DFT results

ordered HgSi₀.₂₅Ge₀.₇₅ (space group No. 160); GGA-PBEsol; heat of formation: 0.3 eV atom⁻¹
BeMg₃Te₃S (space group No. 8); SCAN (remark: doubtful: it includes the strain energy of another functional's geometry); heat of formation: -1.0 eV atom⁻¹
In₂Ga₄AsN₃Sb₂ (space group No. 1); GGA-PBEsol (remark: doubtful: it relaxed to a cell whose proportions differ from the given one's by over 8%); heat of formation: 0.0 eV atom⁻¹
Cd₂PtAg (space group No. 123); rev-vdW-DF2 (remark: doubtful: it includes the strain energy of another functional's geometry); heat of formation: -0.2 eV atom⁻¹
Rb₂MgSiTe₄ (space group No. 121); GGA-PBEsol; heat of formation: -0.7 eV atom⁻¹
CdP2 (space group Pna21); GGA-PBEsol; heat of formation: -0.1 eV atom⁻¹
NbAl (space group No. 11); rev-vdW-DF2; heat of formation: -0.3 eV atom⁻¹
Nb₅MoSn₂ (space group No. 115); GGA-PBEsol; heat of formation: -0.2 eV atom⁻¹
La₃Y₃Au₄Zn₂ (space group No. 139); GGA-PBEsol; heat of formation: -0.6 eV atom⁻¹
ZrTi2ZnIn2 (space group I4/mmm); LDA (remark: doubtful: it includes the strain energy of another functional's geometry); heat of formation: -0.3 eV atom⁻¹
PtGe (space group No. 166); AM05; heat of formation: -0.4 eV atom⁻¹; vs lab value: PtGe (Pnma): formation enthalpy = -91 kJ/mol (by direct synthesis calorimetry)
Ca3SeC3 (space group P-6m2); GGA-PBEsol; heat of formation: -0.6 eV atom⁻¹
Cu₇Ge (space group No. 225); AM05; heat of formation: 0.0 eV atom⁻¹
Ti₂As₃S (space group No. 99); MACE-MPA-0 (machine-learned potential); heat of formation: -0.7 eV atom⁻¹
Hf2TaN2 (space group R3m); PET-MAD-S 1.6 (machine-learned potential); heat of formation: -1.3 eV atom⁻¹
Nb₄CN (space group No. 65); HSE; heat of formation: -0.8 eV atom⁻¹